DFT results

Crystal, Symmetry, System, Method, B0 [GPa], measured
C15 Ni₂Zr, -, -, DFT-PBE, 167, -
molybdenum rhenium silicide (Mo₃ReSi₈), #123, -, DFT (r2SCAN), 225, -
calcium ferrite-type magnesium aluminum oxide, -, -, DFT (r2SCAN), 216, "bulk modulus = 213 GPa (calcium ferrite type, pressure derivative fixed to 4)"
PdO2, Pbcn, -, DFT-PBE, 186, -
Mo₃O₅F, #31, -, DFT-PBE, 229, -
rhenium boride (ReB), #63, -, DFT-PBE, 334, -
cotunnite (PbCl2), Pnma, -, DFT (r2SCAN), 27, "bulk modulus = 34 GPa (powder, high-pressure XRD equation of state)"
YTa₂Ni₉ intermetallic, #166, -, DFT (r2SCAN), 206, -
AuVS2, R-3m, no spin, DFT (r2SCAN), 106, -
NaOCN (sodium cyanate), #43, -, DFT-PBE, 20, -
Au5Sn, R32, -, DFT (r2SCAN), 130, -
Ti2N2BrF, P-1, -, r2SCAN+rVV10, 47, -
AuCe₄N₄Br₃, #99, -, DFT (r2SCAN), 42, -
Hf3NiCu2Al3, P-62m, -, DFT (r2SCAN), 147, -
lutetium nickel beryllium silicide (LuNiBe₂Si), #107, -, DFT (r2SCAN), 119, -
Au₅CsSi₂P₈, #6, -, DFT (r2SCAN), 37, -
niobium boride (Nb₃B), #223, -, DFT (r2SCAN), 191, -
CaCu₂ intermetallic, #191, -, DFT (r2SCAN), 59, -
AgTl₂SbSe₄, #160, -, r2SCAN+rVV10, 54, -
Rb2ThCl6, Fm-3m, -, r2SCAN+rVV10, 16, -
PbGeO₃ (lead metagermanate), #163, -, r2SCAN+rVV10, 47, "PbGeO3 (Pm-3m): bulk modulus = 196 GPa (powder, Birch-Murnaghan fit to diamond-anvil-cell P-V data)"
VCoBe₂ intermetallic, #139, -, DFT (r2SCAN), 161, -
scandium nickel iridium silicide (ScNiIrSi₃), #139, -, DFT (r2SCAN), 169, -
potassium beryllium arsenide (K₃Be₄As₄), #187, -, DFT (r2SCAN), 38, -
Eu₃SiO₅, #140, -, DFT (r2SCAN), 100, -
europium lutetium antimonide (EuLuSb), #139, -, DFT (r2SCAN), 48, -
YSe2, P4/nmm, -, DFT-PBE, 76, -
thulium iridium platinum boride (TmIr₂PtB), #123, -, DFT-PBE, 212, -
potassium lithium europium telluride (KLi₂EuTe₄), #107, -, r2SCAN+rVV10, 30, -
FeCo3B4, Pmm2, -, DFT (r2SCAN), 292, -
ScOsBe2B2, Cmmm, no spin, DFT (r2SCAN), 177, -
V₂TaB₄P, #187, -, DFT (r2SCAN), 270, -